rev-vdW-DF2 predicts that a freestanding sheet of Pt2SSe2Te (P21) (1L nanosheet) (remark: doubtful) has an ionization potential of 5.6 eV.

DFT (LDA) predicts that neutral V_Ca in CaMgLaAg intermetallic (P4mm) (supercell size: 32 atoms) has a density of states N(E) averaged over approximately EF ± 0.4 eV of 0.843 states/eV per atom.

DFT-PBEsol gives Mg_Li in rubidium lithium cadmium fluoride Rb2LiCdF6 (Fm-3m) (1 out of 4) a density of states N(E) averaged over approximately EF ± 0.4 eV of 0.574 states/eV per atom.

DFT-PBEsol predicts that the (001) surface of HfGaAl intermetallic (P4/nmm) (t_film = 20.9 Å) has a vacuum work function of 4.3 eV.

DFT-PBEsol predicts that the strontium palladium silicide SrPd2Si2 (I4/mmm) has a V/N of 18 Å³/atom.

DFT-HSE06 gives Pb_In (site 3 of 3) in scandium indium aluminum nitride ScIn3Al4N8 (P3m1) (1 out of 9) (remark: doubtful: it includes the strain energy of another functional's geometry) an energy of substitution of 2.8 eV.

DFT-PBEsol gives Sc4Pt2CuZn intermetallic (R-3m) a softest optical mode frequency at q = 0 (negative if unstable) of 58.85 cm⁻¹.

Measurements on In2S3 (I41/amd) find a band gap of 1.96 eV. r2SCAN+D3(BJ)-ATM predicts that indium sulfide (Fddd) has a calculated E_gap of 1.3 eV.

Experiment gives MgMoO4 (C2/m) an optical gap of 4.97 eV (the energy at which the edge's Urbach tails converge, from 100 to 500 K, by optical absorption, on a single crystal). DFT-HSE06 predicts that Se_O (site 1 of 5) in beta-magnesium molybdate (1 out of 32) has a calculated widest gap in the density of states around EF of 4.189 eV and a calculated energy gap between occupied and unoccupied states of 4.189 eV.

DFT-HSE06 gives neutral V_Se (4-fold site) in potassium copper selenide KCu3Se2 (C2/m) (36-atom simulation cell, with respect to the elemental phases) (remark: doubtful: it includes the strain energy of another functional's geometry) a formation enthalpy of 2.4 eV.

DFT (LDA) gives a neutral Se vacancy (site 2 of 3) in Cr7Se8 (C2/m) (30-atom cell) a density of states N(E) averaged over approximately EF ± 0.4 eV of 0.575 states/eV per atom, a spin polarization around the Fermi energy of 5.14 %, a total magnetization of the cell of 8.114 μB and a largest on-site spin moment of 3.739 μB.

DFT-HSE06 gives Ca2Rh2SiGeN2 (P21/m) a V/N of 16 Å³/atom.

DFT (LDA) gives the (11-20) surface of titanium aluminum carbide Ti2AlC (R3m) (t_film = 4.5 Å) a density of states N(E) averaged over approximately EF ± 0.2 eV of 0.936 states/eV per atom.

r2SCANh gives Cl_O (next to 3 Lu) in yttrium lutetium scandium oxide Y2LuScO6 (P-6m2) (1 out of 18) (remark: doubtful) a calculated widest gap in the density of states around EF of 3.990 eV, a total magnetization of the cell of 0.000 μB and a largest on-site spin moment of 0.029 μB.

PBEsol+DMFT gives the (001) surface of Pd8GaTe2 (P-1) (12.7 Å film) a long-time d-shell moment in the paramagnet (maximum over sites) of 0.029 μB, a maximum short-time (τ = 0) d-shell moment of 0.713 μB and a quasiparticle mass renormalization of 1.052.

DFT-PBEsol predicts that neutral O_i in lithium lutetium sulfide LiLuS2 (R-3m) (supercell size: 28 atoms) has a calculated widest gap in the density of states around EF of 1.816 eV and a calculated energy gap between occupied and unoccupied states of 1.816 eV.

DFT-PBEsol predicts that the (001) surface of Co4CuSe8 (F-43m) (4.9 Å film) has a vacuum work function of 4.9 eV.

DFT-PBEsol gives the (100) surface of zirconium nickel silicide ZrNiSi (Imm2) (t_film = 7.8 Å) a surface energy per unit area of 2.4 J/m2.

DFT-PBEsol gives the aluminum niobium carbide AlNbC2 (R-3m) a heat of formation of -0.1 eV atom⁻¹.

DFT (LDA) predicts that the (010) surface of Ag2HgGeSe3Te (Cm) (4.2 Å film) has an EA of 4.2 eV.

DFT-PBEsol gives the (10-10) surface of CoPd intermetallic (P-3m1) (t_film = 9.1 Å) a surface energy per unit area of 2.0 J/m2.

DFT-HSE06 predicts that the (100) surface of SrCrMn2F8 (Cmmm) (7.0 Å film) (remark: not the ground state) has a largest on-site spin moment of 4.395 μB.

HSE12s predicts that a (100) thin film of thallium copper selenide TlCu3Se2 (roughly 14 angstroms thick) has a calculated E_gap of 0.8 eV.

Experimentally, WO3 (P21/c) has an electron affinity of 6.4 eV. DFT (LDA) predicts that the (101) surface of tetragonal tungsten trioxide (P4/ncc) (t_film = 6.6 Å) has an EA of 6.6 eV.

DFT-HSE06 predicts that Ge_O (2-fold site) in BaSi4O9 (P-6c2) (1 out of 18) (remark: doubtful: two programs disagree under PBEsol) has an energy of substitution of 9.3 eV.

optB88-vdW predicts that Cd substituting for Bi in Pt5InBi (P4/mmm) (1 in 4) (remark: doubtful: it includes the strain energy of another functional's geometry) has an energy of substitution of -0.4 eV.

r2SCAN+SOC predicts that Bi_Te in a sheet of Pt3TeSe5 (1 out of 4) has a calculated widest gap in the density of states around EF of 0.978 eV and a calculated energy gap between occupied and unoccupied states of 0.000 eV.

DFT (LDA) predicts that the (100) surface of YGeS (I4/mmm) (t_film = 3.7 Å) has a vacuum work function of 4.7 eV.

DFT-r2SCAN gives a (100) thin film of strontium scandium phosphide SrScP (about 10 Å thick, orientation given in the ordered crystal's axes, with tin in place of the outermost scandium) a vacuum work function of 3.2 eV.

DFT-HSE06 predicts that Zn substituting for Al in ZrRuAl (P31m) (1 in 9) has an energy of substitution of 1.0 eV.

DFT-HSE06 predicts that neutral V_K in PbCuK2N6O12 (Fmmm) (44-atom simulation cell, with respect to the elemental phases) (remark: doubtful: it includes the strain energy of another functional's geometry) has a formation enthalpy of 4.0 eV.

DFT-r2SCAN gives Sc substituting for La in La3TiBi5 (P63/mcm) (1 in 12) an energy of substitution of 1.6 eV.